DFT-PBEsol predicts that cubic RbAlO2 (rubidium aluminate) in Fd-3m (+0.8% biaxial strain parallel to (111)) has an average volume per atom of 16.7 A^3/atom. Experiment gives unstrained RbAlO2 (Fd-3m) a volume of 15.47 Å³/atom (diffraction).
revPBE predicts that Zr3SiO8 in Immm has an average volume per atom of 11.9 A^3/atom.
SevenNet-l3i5 (machine-learned potential) predicts that orthorhombic ZrSi2CGe2 in Imm2 has an average volume per atom of 18.8 A^3/atom.
DFT-PBE predicts that hexagonal TiAl3C3 in P63/mmc has an average volume per atom of 11.1 A^3/atom.